First-principles data

| Formula | Symmetry | System | Theory | Remark | Result | experiment |
|---|---|---|---|---|---|---|
| Sb2Se3 | - | atomically thin sheet, biaxial strain ε_∥ = -1% | MS2 | - | E_vac − E_CBM 4.4 eV | - |
| HgPbF3 | R3c, No. 161 | - | PET-MAD-S 1.6 (machine-learned potential) | - | E_form -1.9 eV/atom | - |
| AgAl7 | P-6m2 | - | EAM (force field) | - | minimum optical phonon frequency ω_min at the Γ point (imaginary modes negative) 32.60 1/cm | - |
| Al6WNb | P4/mmm, No. 123 | at 8 GPa | rev-vdW-DF2 | - | N(E) within ~0.2 eV of E_F 0.418 states/eV per atom | - |
| TiHfLaKO6 | F-43m, No. 216 | at 2 GPa | DFT-r2SCAN | - | volume 13 Å³ per atom | - |
| ZrHfSi2O8 | Pmm2, No. 25 | - | DFT (LDA) | - | hole effective mass (harmonic mean over directions) 2.801 mₑ | - |
| MoNbS4 | P-6m2, No. 187 | (0001) plane strained biaxially by +2% | GFN1-xTB (tight binding) | without LO-TO splitting | highest Γ-point phonon frequency 387 1/cm | - |
| InCdScO4 | R3m, No. 160 | (0001) plane strained biaxially by +2.4% | DFT-PBEsol | - | elastic strain energy 11.88 meV per atom; avg. in-plane stress (+ = tension) 5.755 GPa | - |
| ZrSiO4 | Cmmm | at 12 GPa | DFT-PBE | - | volume 10 Å³ per atom | ZrSiO4 (I41/amd) at ambient pressure: volume = 10.86 Å³/atom (diffraction) |
| InHgPt | P3m1, No. 156 | ordered, space group P3m1, 33% unlike pairs | DFT-r2SCAN | - | E_form -0.3 eV/atom | - |
| CdCu | Pm-3m, No. 221 | (001) plane strained biaxially by +1% | optB88-vdW | without LO-TO splitting | highest Γ-point phonon frequency 149 1/cm | - |
| SnIn2S2Te2 | I-4m2 | - | PET-OMAD-S (machine-learned potential) | - | volume 27 Å³ per atom | - |
| PtTe2 | - | atomically thin sheet | HSE06@PBE | - | ionization potential 4.9 eV | - |
| MgLaNi2S6 | Fm-3m | - | PET-OMat-S (machine-learned potential) | - | minimum optical phonon frequency ω_min at the Γ point (imaginary modes negative) -226.2 1/cm | - |
| InAlPAs | Pm | - | HSE06@PBE | - | computed bandgap 1.7 eV | - |
| Co2ZrSi2 | I4/mmm | -3% biaxial strain in the (110) plane | DFT-r2SCAN | - | volume 13 Å³ per atom | - |
| GaCa4Sb | R-3m, No. 166 | - | DFT-PBEsol | - | E_form -0.6 eV/atom | - |
| RbN2 | I4/mmm | -0.75% biaxial strain in the (100) plane | DFT-PBEsol | - | minimum optical phonon frequency ω_min at the Γ point (imaginary modes negative) 163.5 1/cm | - |
| Na5In3O4 | I4/mmm, No. 139 | - | MACE-MPA-0 (machine-learned potential) | - | E_form -1.0 eV/atom | - |
| GeSe2 | P-3m1, No. 164 | - | DFT (LDA) | - | elastic constant C13 29.65 GPa; elastic constant C33 24.01 GPa; elastic constant C44 10.45 GPa; Hill-averaged Poisson ratio 0.299 | - |
| cubic ZrSrO3 | Pm-3m, No. 221 | - | SCAN | - | average electron effective mass 0.53 mₑ | - |
| ZnCdP4 | F222, No. 22 | constrained to the CdZnAs4 lattice | DFT-HSE06 | - | computed bandgap 1.0 eV | - |
| Si2CGe | R3m, No. 160 | uniaxial strain ε = +1.5% along [0001] | r²SCAN+rVV10 | - | D(E_F) 0.181 states/eV per atom; average Fermi velocity 7.285 10⁵ m/s; elastic strain energy 2.320 meV per atom; uniaxial stress (tension positive) 3.098 GPa | - |
| PdPt | I4_1/amd, No. 141 | strained +3.6% in shear between [001] and [110] | EAM (force field) | - | elastic strain energy 5.259 meV per atom; tangential stress 3.148 GPa | - |
| Lu2ScAlO6 | P4/mmm | - | DFT-PBEsol | - | E_form -3.1 eV/atom | - |
| W2TeO9 | Cmmm, No. 65 | uniaxial strain ε = -1.2% along [100] | DFT-PBE | - | elastic strain energy 2.411 meV per atom; uniaxial stress (tension positive) -4.316 GPa | - |
| WTeO6 | P4/mbm, No. 127 | - | DFT-PBEsol | - | E_form -1.5 eV/atom | - |
| Mn6LaGe4P2 | Cmcm, No. 63 | - | DFT-PBE | - | magnetization M 0.9 μB/atom | - |
| ZnCdS2 | Pmc2_1, No. 26 | - | PET-MAD-S 1.6 (machine-learned potential) | - | minimum optical phonon frequency ω_min at the Γ point (imaginary modes negative) 45.66 1/cm | - |
| Ge4SSe3 | Cc, No. 9 | - | r²SCAN+rVV10 | - | calculated density 5.068 g/cm³; mean NN distance 2.507 Å; lattice parameter along the a axis 7.517 Å; length of lattice vector b 21.73 Å; unit cell dimension c 5.853 Å; lattice angle β of the conventional cell 129.9 degrees | - |
| ReMoS2Se2 | P-6m2, No. 187 | (0001) plane strained biaxially by +3.6% | PBE+D3(BJ) | - | volume 19 Å³ per atom | - |
| zinc-blende GaN | F-43m, No. 216 | uniaxial strain ε = +1.5% along [111] | HSE06@PBE | - | computed smallest direct gap 2.628 eV | unstrained GaN (zincblende, F-43m): band gap = 3.3 eV (0 K) |